| Crystal | Space group | Case | Method | Remark | Result | measured |
|---|---|---|---|---|---|---|
| SnSi6C3Ge4 | Cm | - | PET-OMat-S (machine-learned potential) | - | bulk modulus 60 GPa | - |
| TaNbNiAl | F-43m, No. 216 | on the lattice of TaMoNiAl | PBEsol | - | bulk modulus 203 GPa | - |
| C6H17BiN2O5 | P-1 | - | PBEsol+D3(BJ) | doubtful: it includes the strain energy of another functional's geometry | formation energy -0.42 eV per atom | - |
| tetragonal CaTiO3 | I4/mcm | -1.5% uniaxial strain along [110] | MACE-MPA-0 (machine-learned potential) | - | volume 11.4 Å³ per atom | unstrained CaTiO3 (I4/mcm): volume = 11.76 Å³/atom (298 K, diffraction) |
| Au2Ge | Fm-3m, No. 225 | - | AM05 | - | formation energy 0.08 eV per atom | - |
| MgHg2Pb2Se5 | I-4m2 | - | r²SCAN | - | volume 32.6 Å³ per atom | - |
| Ca2OsBiO6 | R-3, No. 148 | -1% biaxial strain in the (0001) plane | r²SCAN | - | computed band gap 0.58 eV | - |
| Y2Pt5Si2 | P4/mmm, No. 123 | - | HSE06 | - | computed band gap 0.00 eV | - |
| Mg2In3 | R-3m, No. 166 | - | optB88-vdW | doubtful: it includes the strain energy of another functional's geometry | formation energy -0.05 eV per atom | - |
| CuInSnTeSe3 | P1, No. 1 | - | HSE06 | - | lattice constant a 5.844 Å; lattice constant b 5.812 Å; lattice constant c 7.073 Å; density 5.497 g/cm³; mean distance to the nearest neighbour 2.526 Å; shortest distance from Cu to its first shell of neighbours 2.472 Å | - |
| Sr2AgCd | P21/m | - | HSE06 | - | density of states within about 0.2 eV of the Fermi level 0.653 states/eV per atom | - |
| Pt2CuAl | P2/m, No. 10 | -1% uniaxial strain along [001] | r²SCAN | - | lattice constant a 4.388 Å; lattice constant b 2.886 Å; lattice constant c 4.779 Å; density 14.10 g/cm³; mean distance to the nearest neighbour 2.612 Å; shortest distance from Pt to its first shell of neighbours 2.612 Å | - |
| Li2HfF6 | P-31m, No. 162 | at 3 GPa | PBEsol | - | volume 10.5 Å³ per atom | Li2HfF6 (P-31m) at ambient pressure: volume = 11.06 Å³/atom (293 K, diffraction) |
| TaSi | Cmmm, No. 65 | - | PBEsol | - | formation energy -0.30 eV per atom | - |
| Co2Pd3Ni3 | Pmmm, No. 47 | - | GAM | - | volume 13.1 Å³ per atom | - |
| As4Se2S3 | C2/c, No. 15 | -1.2% uniaxial strain along [100] | r2SCAN+D3(BJ) | - | onset of strong absorption (10 per μm) 1.761 eV; reflectance at 589 nm 35.63 %; refractive index at 589 nm 3.722; refractive index at 193 nm 1.966; extinction coefficient at 193 nm 1.783 | - |